First-principles data

| compound | symmetry | system | method | mean atomic volume [Å3/atom] | expt. |
|---|---|---|---|---|---|
| YPd7 | #225 | - | SevenNet-l3i5 (machine-learned potential) | 16.6 | - |
| HgZn3S4 | P-4m2 | - | rSCAN | 21.0 | - |
| SnGe5 | #44 | biaxial ε_∥ = +3%, (010) plane | HSEsol | 25.3 | - |
| Pd2Cu2Sn | #107 | - | r2SCAN | 14.9 | - |
| Ga2Al2BP5 | #160 | - | HSE06 | 18.7 | - |
| Fe4HfSi3 | #123 | biaxial ε_∥ = -1%, (001) plane | PBEsol | 11.2 | - |
| MgCu2Zn | P4/mmm | - | PBEsol | 13.5 | - |
| HgMgSe2 | #26 | biaxial ε_∥ = +3.6%, (001) plane | PET-OMAD-S+D3(BJ) (machine-learned potential) | 27.4 | - |
| BaSr2MgSi2O8 | #164 | - | CAM-B3LYP | 13.2 | - |
| Ga8Sb5As3 | I-4m2 | - | OFR2 | 26.0 | - |
| BaSrPt2Ge6 | #38 | - | r2SCAN | 21.1 | - |
| GeSi4C4Sn | I-4 | - | PET-OMat-S+D3(BJ) (machine-learned potential) | 13.0 | - |
| Ag2In2SeSTe2 | #1 | - | PBEsol | 29.0 | - |
| YInSc2Al2N6 | #8 | - | r2SCAN | 11.1 | - |
| Al4NPSbAs | #82 | - | r2SCAN | 19.5 | - |
| Ti2SnN | R3m | - | r²SCAN+D3(BJ) | 14.0 | - |
| WC | #63 | - | mBEEF | 11.3 | WC (P-6m2): volume = 10.38 Å³/atom (300 K, diffraction) |
| Ga5NAs4 | #82 | - | HISS | 19.5 | - |
| LiMgLaPd2 | I-4m2 | - | r²SCAN+SOC | 20.4 | - |
| beta-TeO3 | - | -1.5% [0001] uniaxial strain | r2SCAN | 11.5 | unstrained TeO3 (R-3c): volume = 11.35 Å³/atom (diffraction) |
| AgAuIn2 | #123 | under an applied pressure of 10 GPa | PBEsol | 18.2 | - |
| Hg3SeTe2 | #156 | - | PET-OMat-S (machine-learned potential) | 34.9 | - |
| HfSnSi2O8 | #119 | - | r²SCAN0+SOC | 10.5 | - |
| Hf3Pt3Ge2C | #119 | - | LDA | 17.7 | - |